Crystal & Space group & Theory & V/N [Å³/atom] & lab value \\
\hline
monoclinic Na3TbCl6 & P21/c, No. 14 & r2SCAN+rVV10 & 24.4 & - \\
monoclinic Sn3O4 & P21/c, No. 14 & r2SCAN+rVV10 & 16.1 & - \\
monoclinic Mo2O5Cl2 & C2, No. 5 & r2SCAN+D4 & 17.2 & - \\
cubic YScAg2 & Fm-3m, No. 225 & DFT (PBE) & 22.3 & - \\
trigonal Cu2ThN2 & P-3m1, No. 164 & r2SCAN meta-GGA & 13.2 & - \\
orthorhombic BiZnO2Cl & Pmmn, No. 59 & r2SCAN+D4 & 17.3 & - \\
tetragonal LiPdH & P4/mmm, No. 123 & r2SCAN meta-GGA & 10.0 & - \\
cubic Ba2PtHg & Fm-3m, No. 225 & r2SCAN meta-GGA & 31.4 & - \\
monoclinic RhPdSi2 & P21/c, No. 14 & r2SCAN meta-GGA & 14.2 & - \\
SnBiAsTe & F-43m & r2SCAN+rVV10 & 28.8 & - \\
rhombohedral CsPt2Au & R-3m, No. 166 & r2SCAN meta-GGA & 29.1 & - \\
monoclinic SiAs & - & HSE06+D3 & 21.2 & - \\
GdBrCl & P63mc & r2SCAN+rVV10 & 27.9 & - \\
orthorhombic LiCaBi & Pnma, No. 62 & r2SCAN meta-GGA & 26.0 & - \\
tetragonal LiOH & P4/nmm, No. 129 & r2SCAN+rVV10 & 8.5 & volume = 9.08 Å³/atom (diffraction) \\
LiInI2 & I41/amd & r2SCAN+rVV10 & 34.9 & - \\
CaCuAs & P-6m2 & r2SCAN meta-GGA & 20.1 & - \\
NaPa9 & C2/m & r2SCAN meta-GGA & 25.1 & - \\
cubic NaPdSb & F-43m, No. 216 & r2SCAN meta-GGA & 22.0 & - \\
cubic UO3 & Pm-3m, No. 221 & r2SCAN meta-GGA & 17.7 & volume = 18.06 Å³/atom (diffraction) \\
orthorhombic Nd2Rh3CuGe4 & C222, No. 21 & r2SCAN meta-GGA & 17.9 & - \\
Sr2Pd2Tl & Immm & r2SCAN meta-GGA & 26.0 & - \\
tetragonal UAsS & P4/nmm, No. 129 & r2SCAN meta-GGA & 21.4 & volume = 20.18 Å³/atom (diffraction) \\
tetragonal HfNbC2 & P4/mmm, No. 123 & r2SCAN meta-GGA & 11.8 & - \\